Computed values

- Cd4SSeTe2 (I-42m), As substituting for S, 1 in 4: r²SCAN lattice constant a 6.255 Å, lattice constant c 12.74 Å, mean distance from the doped site to its 4 nearest neighbours 2.595 Å, change in volume per atom 0.476 %
- tetragonal Pd2Ti (I4/mmm), Ga_Pd, 1 in 18: r²SCAN density of states within about 0.4 eV of the Fermi level 0.528 states/eV per atom
- orthorhombic AlCr5 (Cmmm), (010) surface, 12.1 Å film: r²SCAN (remark: doubtful) net moment 0.52 μB per atom
- tetragonal CuAuPt4Co2 (P4mm): PBEsol+DMFT largest lasting moment of a d shell in the paramagnet 1.455 μB, largest instantaneous moment of a d shell 1.847 μB
- tetragonal GaRh2LaGe (I4mm), In_Ga, 1 in 5: HSE substitution energy 0.98 eV
- indium sulfide, As_S (site 3 of 3) in a sheet, 1 in 12: r²SCAN net spin moment of the cell 1 μB, largest spin moment on one atom 0.508 μB
- rhombohedral Ga7PAs6 (R3m): HSE theoretical widest gap near the Fermi level 1.519 eV, theoretical gap between filled and empty levels 1.519 eV
- cubic CuFr2F6 (Fm-3m): r²SCAN density of states within about 0.4 eV of the Fermi level 0.312 states/eV per atom, spin polarisation near the Fermi level 99.75 %, largest spin moment on one atom 0.623 μB
- monoclinic strontium pyrophosphate (C2/m), Sn_P, 25% Sn: r²SCAN net spin moment of the cell 1 μB, largest spin moment on one atom 0.190 μB
- SrTiO3 (R-3), (11-20) surface, 8.0 Å film: HSE theoretical band gap 5.22 eV [experiment: bulk SrTiO3 (Pm-3m): band gap = 3.2 eV (powder, photoelectrochemical photocurrent spectrum)]
- monoclinic V3Mn2O8 (C2/m), Bi_Mn, 1 in 4: r²SCAN+rVV10 (remark: doubtful: it includes the strain energy of another functional's geometry) substitution energy 2.32 eV
- hexagonal perovskite barium nickelate, Sr_Ba, 1 in 6: HSE theoretical widest gap near the Fermi level 3.132 eV, theoretical gap between filled and empty levels 3.132 eV